First-principles data

formula; symmetry; case; theory; result; experiment
LaYAl2O6; R32; +1.2% uniaxial strain parallel to [11-20]; r2SCAN meta-GGA; "lattice parameter a 5.320 Å; c-axis lattice parameter 12.90 Å; ρ 5.905 g/cm³; mean distance to the closest neighbouring atom 1.989 Å; average Poisson strain -0.232 %"; -
HfTiGe2; Cmmm; biaxially strained by +2.25% in the (100) plane; DFT (PBEsol); "lattice parameter a 3.725 Å; cell length b 4.870 Å; c-axis lattice parameter 7.642 Å; ρ 8.903 g/cm³; mean distance to the closest neighbouring atom 2.637 Å; shortest Hf nearest-neighbour distance 2.732 Å"; -
SrV2Ru2O9; Cmc21; -; PBE+U; "lattice parameter a 23.36 Å; cell length b 5.448 Å; c-axis lattice parameter 5.479 Å"; -
Pb2SbI; P4/mmm; -; DFT (PBE); "lattice parameter a 4.713 Å; c-axis lattice parameter 6.528 Å; ρ 7.594 g/cm³; mean distance to the closest neighbouring atom 3.264 Å"; -
La4AgCoO8; Cmmm; -; PBE+U; "lattice parameter a 5.631 Å; cell length b 12.84 Å; c-axis lattice parameter 5.673 Å"; -
MgZn3S4; P3m1; -1.2% uniaxial strain along [0001]; DFT (PBEsol); "lattice parameter a 3.845 Å; c-axis lattice parameter 12.45 Å; ρ 3.632 g/cm³; mean distance to the closest neighbouring atom 2.327 Å; shortest Mg nearest-neighbour distance 2.384 Å; d_max from Mg to its first coordination shell 2.438 Å"; -
HfZrS3Se; P3m1; -; rev-vdW-DF2; "lattice parameter a 3.663 Å; c-axis lattice parameter 11.81 Å; ρ 5.383 g/cm³; mean distance to the closest neighbouring atom 2.576 Å"; -
W3MoS8; Imm2; -3% uniaxial strain parallel to [100]; PBE+D3(BJ); "lattice parameter a 3.058 Å; cell length b 24.32 Å; c-axis lattice parameter 5.494 Å; ρ 7.349 g/cm³; mean distance to the closest neighbouring atom 2.390 Å; shortest W nearest-neighbour distance 2.390 Å"; -
TaVS5; I4mm; under 4 GPa; r2SCAN meta-GGA; "lattice parameter a 6.274 Å; c-axis lattice parameter 10.40 Å; ρ 3.181 g/cm³; mean distance to the closest neighbouring atom 2.180 Å; mean bond length between the S site and its 2 nearest neighbours 2.241 Å"; -
Hf2TiSiO8; Cmm2; biaxially strained by +2% in the (100) plane; DFT (PBE); "lattice parameter a 6.513 Å; cell length b 6.748 Å; c-axis lattice parameter 6.230 Å; ρ 6.804 g/cm³; mean distance to the closest neighbouring atom 1.928 Å; shortest Si nearest-neighbour distance 1.807 Å"; -
Zn2Hg2S3Se; Pmm2; -1.6% uniaxial strain along [100]; DFT (PBE); "lattice parameter a 4.012 Å; cell length b 8.101 Å; c-axis lattice parameter 5.924 Å; ρ 6.098 g/cm³; mean distance to the closest neighbouring atom 2.443 Å; shortest Se nearest-neighbour distance 2.467 Å"; -
SnGeSb4Te8; Cm; -; DFT (PBE); "lattice parameter a 13.88 Å; cell length b 6.153 Å; c-axis lattice parameter 12.45 Å; ρ 5.831 g/cm³; mean distance to the closest neighbouring atom 2.880 Å; conventional unit-cell parameter β 114.4 degrees"; -
Nb; Fm-3m; -; DFT (PBE); "lattice parameter a 4.210 Å; ρ 8.271 g/cm³; mean distance to the closest neighbouring atom 2.977 Å; closest interatomic contact involving niobium 2.977 Å"; Nb (bc cubic, Im-3m): density = 8.57 g/cm³ (293 K)
Sc2GaAlN4; P3m1; biaxially strained by +0.8% in the (0001) plane; DFT (PBEsol); "lattice parameter a 3.343 Å; c-axis lattice parameter 20.85 Å; ρ 3.993 g/cm³; mean distance to the closest neighbouring atom 1.976 Å; shortest N nearest-neighbour distance 1.872 Å; d_max from N to its first coordination shell 2.131 Å"; -
RuCo2Ni2Si10; I4mm; under 4 GPa; DFT (PBEsol); "lattice parameter a 3.756 Å; c-axis lattice parameter 27.27 Å; ρ 5.329 g/cm³; mean distance to the closest neighbouring atom 2.294 Å; shortest Si nearest-neighbour distance 2.260 Å; d_max from Si to its first coordination shell 2.686 Å"; -
2H-CuGaO2; -; biaxially strained by +3% in the (0001) plane; DFT (PBE); "lattice parameter a 3.112 Å; c-axis lattice parameter 11.43 Å; ρ 5.726 g/cm³; mean distance to the closest neighbouring atom 1.914 Å; shortest O nearest-neighbour distance 1.868 Å; d_max from O to its first coordination shell 2.051 Å"; unstrained CuGaO2 (R-3m): density = 6.034 g/cm³ (X-ray)
Ga2CS; R3m; -2% uniaxial strain parallel to [0001]; DFT (PBEsol); "lattice parameter a 3.515 Å; c-axis lattice parameter 17.99 Å; ρ 4.750 g/cm³; mean distance to the closest neighbouring atom 2.079 Å; shortest C nearest-neighbour distance 1.958 Å; d_max from C to its first coordination shell 2.057 Å"; -
Pb2ZrSnO6; Pmm2; -; DFT (PBEsol); "lattice parameter a 4.109 Å; cell length b 8.174 Å; c-axis lattice parameter 4.193 Å; ρ 8.494 g/cm³; mean distance to the closest neighbouring atom 2.129 Å"; -
Ruddlesden-Popper Sr2SnO4; I4/mmm; biaxially strained by +0.75% in the (001) plane; DFT (PBE); "lattice parameter a 4.150 Å; c-axis lattice parameter 12.60 Å; ρ 5.478 g/cm³; mean distance to the closest neighbouring atom 2.165 Å; shortest O nearest-neighbour distance 2.075 Å; d_max from O to its first coordination shell 2.075 Å"; unstrained Sr2SnO4 (K2MgF4 type, I4/mmm): a = 4.037, c = 12.53 Å
CuCo3Cr4O12; R3; -; PBE+U; "lattice parameter a 10.38 Å; c-axis lattice parameter 6.504 Å"; -
BaSr2Ti3O9; Cmmm; biaxially strained by +1% in the (001) plane; DFT (PBEsol); "lattice parameter a 5.614 Å; cell length b 16.82 Å; c-axis lattice parameter 3.902 Å; ρ 5.411 g/cm³; mean distance to the closest neighbouring atom 2.127 Å; shortest Ba nearest-neighbour distance 2.807 Å"; -
InNaO; P4/mmm; -; DFT (PBEsol); "lattice parameter a 3.348 Å; c-axis lattice parameter 4.446 Å; ρ 5.127 g/cm³; mean distance to the closest neighbouring atom 2.271 Å; shortest In nearest-neighbour distance 2.223 Å; d_max from In to its first coordination shell 2.223 Å"; -
ScAlO3 perovskite; Pnma; -2.4% biaxial strain in the (001) plane; DFT (PBE); "lattice parameter a 5.137 Å; cell length b 7.124 Å; c-axis lattice parameter 5.057 Å; ρ 4.304 g/cm³; mean distance to the closest neighbouring atom 1.933 Å; shortest Al nearest-neighbour distance 1.893 Å"; "ScAlO3 (Pnma): a = 5.232, b = 7.204, c = 4.937 Å (diffraction, on the paper's own axes); unstrained ScAlO3 (perovskite, Pnma): density = 4.28 g/cm³"
2H-WSe2; P6_3/mmc; biaxially strained by -2.4% in the (0001) plane; PBE+D3(BJ); "lattice parameter a 3.199 Å; c-axis lattice parameter 12.89 Å; ρ 9.934 g/cm³; mean distance to the closest neighbouring atom 2.521 Å; shortest Se nearest-neighbour distance 2.521 Å; d_max from Se to its first coordination shell 2.521 Å"; "unstrained WSe2 (2H, P63/mmc): a = 3.282, c = 12.937 Å; unstrained WSe2 (hexagonal, P63/mmc): density = 9.2 g/cm³ (298 K)"